{"formula": "ZrGe2SiO8", "sg": "Cmm2, #35", "xc": "PBEsol", "remark": "without LO-TO splitting", "highest Γ-point phonon frequency [cm-1]": 847}
{"formula": "MgCd2Se3", "sg": "Imm2", "xc": "PBEsol", "remark": "without LO-TO splitting", "highest Γ-point phonon frequency [cm-1]": 277}
{"formula": "Au3In2Ag", "sg": "C2/m, #12", "xc": "PET-OMAD-S (machine-learned potential)", "remark": "doubtful: it relaxed to a cell whose proportions differ from the given one's by over 8%; without LO-TO splitting", "highest Γ-point phonon frequency [cm-1]": 166}
{"formula": "rhombohedral LaAlO3", "sg": "R-3c", "case": "+2.25% uniaxial strain along [11-20], other dimensions held", "xc": "MACE-MPA-0 (machine-learned potential)", "remark": "without LO-TO splitting", "highest Γ-point phonon frequency [cm-1]": 690}
{"formula": "InAs (indium arsenide)", "sg": "P6_3/mmc, #194", "xc": "r²SCAN", "remark": "without LO-TO splitting", "highest Γ-point phonon frequency [cm-1]": 149, "measured": "InAs (zinc blende, F-43m): highest zone-centre phonon = 217.3 cm⁻¹ (300 K, Raman)"}
{"formula": "hcp silver", "case": "(0001) in-plane biaxial strain of -1.2%", "xc": "GFN1-xTB (tight binding)", "remark": "without LO-TO splitting", "highest Γ-point phonon frequency [cm-1]": 158}
{"formula": "TiNb7N8", "sg": "Pmmm, #47", "xc": "PET-OMAD-S (machine-learned potential)", "remark": "without LO-TO splitting", "highest Γ-point phonon frequency [cm-1]": 615}
{"formula": "CdMg2Sb2", "sg": "P-3m1", "xc": "PW91", "remark": "without LO-TO splitting", "highest Γ-point phonon frequency [cm-1]": 211}
{"formula": "HgZnTe2", "sg": "P3m1, #156", "xc": "PBE", "remark": "without LO-TO splitting", "highest Γ-point phonon frequency [cm-1]": 162}
{"formula": "In2SbAlN4", "sg": "I-4, #82", "xc": "PBEsol", "remark": "without LO-TO splitting", "highest Γ-point phonon frequency [cm-1]": 609}
{"formula": "alpha-cesium chloride", "sg": "Pm-3m, #221", "xc": "AM05", "remark": "without LO-TO splitting", "highest Γ-point phonon frequency [cm-1]": 75, "measured": "CsCl (Pm-3m): highest zone-centre phonon = 101 cm⁻¹ (film, far-infrared transmission)"}
{"formula": "BaCaRu2O6", "sg": "I-42m, #121", "xc": "MACE-MPA-0 (machine-learned potential)", "remark": "without LO-TO splitting", "highest Γ-point phonon frequency [cm-1]": 581}
{"formula": "anti-CdCl2-type cesium oxide", "sg": "R-3m, #166", "case": "(0001)-plane biaxial strain: +2.4%, cell clamped out of plane", "xc": "PBEsol", "remark": "without LO-TO splitting", "highest Γ-point phonon frequency [cm-1]": 273}
{"formula": "Ca4Bi2O", "sg": "I4/mmm, #139", "case": "uniaxial ε_[001] = +3%, ε_⊥ = 0", "xc": "PBEsol", "remark": "without LO-TO splitting", "highest Γ-point phonon frequency [cm-1]": 311}
{"formula": "In8P7As", "sg": "Cm, #8", "xc": "PET-OMAD-S (machine-learned potential)", "remark": "without LO-TO splitting", "highest Γ-point phonon frequency [cm-1]": 435}
{"formula": "W5Mo3", "sg": "R32", "xc": "EAM (force field)", "remark": "without LO-TO splitting", "highest Γ-point phonon frequency [cm-1]": 316}